Simulation summary

* Sr2NCl in R-3m, No. 166, (0001)-plane biaxial strain: -2%: PBEsol (remark: without LO-TO splitting) highest phonon wavenumber at q = 0 (without LO–TO splitting) 409 cm⁻¹
* TaSi3CGe3 in Cm, No. 8: GFN1-xTB (tight binding) (remark: without LO-TO splitting) highest phonon wavenumber at q = 0 (without LO–TO splitting) 688 cm⁻¹
* PbGe3 in P63mc, No. 186: PET-MAD-S 1.6 (machine-learned potential) (remark: without LO-TO splitting) highest phonon wavenumber at q = 0 (without LO–TO splitting) 254 cm⁻¹
* CaF2-type NiSi2: PBE (remark: without LO-TO splitting) highest phonon wavenumber at q = 0 (without LO–TO splitting) 312 cm⁻¹
* WSSe, isolated sheet, under an in-plane biaxial strain of -1.5%: Stillinger-Weber (force field) (remark: without LO-TO splitting) highest phonon wavenumber at q = 0 (without LO–TO splitting) 482 cm⁻¹
* BiSbS3 in R3m: PBEsol+D3 (remark: without LO-TO splitting) highest phonon wavenumber at q = 0 (without LO–TO splitting) 280 cm⁻¹
* BaMgCd4Sb4 in P2/m, No. 10: PBE (remark: without LO-TO splitting) highest phonon wavenumber at q = 0 (without LO–TO splitting) 155 cm⁻¹
* Al4As3Sb in Amm2: PBE (remark: without LO-TO splitting) highest phonon wavenumber at q = 0 (without LO–TO splitting) 364 cm⁻¹
* AlN, isolated sheet: PET-OMat-S (machine-learned potential) (remark: without LO-TO splitting) highest phonon wavenumber at q = 0 (without LO–TO splitting) 858 cm⁻¹
* B2 CoFe in Pm-3m, No. 221, (001)-plane biaxial strain: -1%: SevenNet-l3i5 (machine-learned potential) (remark: without LO-TO splitting) highest phonon wavenumber at q = 0 (without LO–TO splitting) 180 cm⁻¹
* TiSiC2 in P63mc, No. 186, (0001)-plane biaxial strain: -2%: PBEsol (remark: without LO-TO splitting) highest phonon wavenumber at q = 0 (without LO–TO splitting) 807 cm⁻¹
* 1H-CaAlSi, (0001) biaxial strain, ε∥ = +1.5%, ε⊥ = 0: r2SCAN (remark: without LO-TO splitting) highest phonon wavenumber at q = 0 (without LO–TO splitting) 427 cm⁻¹
* 1T-TaSe2, (0001)-plane biaxial strain: -3%: r²SCAN+rVV10 (remark: without LO-TO splitting) highest phonon wavenumber at q = 0 (without LO–TO splitting) 280 cm⁻¹
* Ta4GeC3 in P-43m: PET-OMat-S (machine-learned potential) (remark: without LO-TO splitting) highest phonon wavenumber at q = 0 (without LO–TO splitting) 654 cm⁻¹
* RbAgCl2 in P-3m1, No. 164: PBE (remark: without LO-TO splitting) highest phonon wavenumber at q = 0 (without LO–TO splitting) 167 cm⁻¹
* ZrVRe in Imma, No. 74: PET-OMAD-S (machine-learned potential) (remark: without LO-TO splitting) highest phonon wavenumber at q = 0 (without LO–TO splitting) 325 cm⁻¹
* c-TiS2, (001)-plane biaxial strain: +2.25%: PBE (remark: without LO-TO splitting) highest phonon wavenumber at q = 0 (without LO–TO splitting) 361 cm⁻¹
* Fe9Pt2Pd in P4/mmm: EAM (force field) (remark: without LO-TO splitting) highest phonon wavenumber at q = 0 (without LO–TO splitting) 262 cm⁻¹
* SiGe in P3m1, +1.5% uniaxial strain along [0001]: PBEsol (remark: without LO-TO splitting) highest phonon wavenumber at q = 0 (without LO–TO splitting) 472 cm⁻¹; vs experimental value: Si0.5Ge0.5 (diamond-type random alloy, Fd-3m): highest zone-centre phonon 490 cm⁻¹ (film, 300 K, Raman scattering)
* PbSnSe2 in R-3m, No. 166: PET-OMat-S (machine-learned potential) (remark: without LO-TO splitting) highest phonon wavenumber at q = 0 (without LO–TO splitting) 136 cm⁻¹
* CuO in P42/mmc, No. 131, (001)-plane biaxial strain: -0.75%: PBE (remark: without LO-TO splitting) highest phonon wavenumber at q = 0 (without LO–TO splitting) 518 cm⁻¹; vs experimental value: unstrained CuO (monoclinic (tenorite), C2/c): highest zone-centre phonon 625 cm⁻¹ (powder, 300 K, Raman spectroscopy)
* cubic NbC: PBE (remark: without LO-TO splitting) highest phonon wavenumber at q = 0 (without LO–TO splitting) 521 cm⁻¹; vs experimental value: zone-centre TO phonon 17 THz, or 567 cm⁻¹ (zone-centre optical mode, TO and LO not distinguished)
* ordered Ga0.75Al0.25Bi in R3m, No. 160: PET-OMAD-S (machine-learned potential) (remark: without LO-TO splitting) highest phonon wavenumber at q = 0 (without LO–TO splitting) 277 cm⁻¹
* Be12Pt in I4/mmm, No. 139, uniaxial [001] strain of +2.25%, laterally clamped: CHGNet 0.3.0 (machine-learned potential) (remark: without LO-TO splitting) highest phonon wavenumber at q = 0 (without LO–TO splitting) 616 cm⁻¹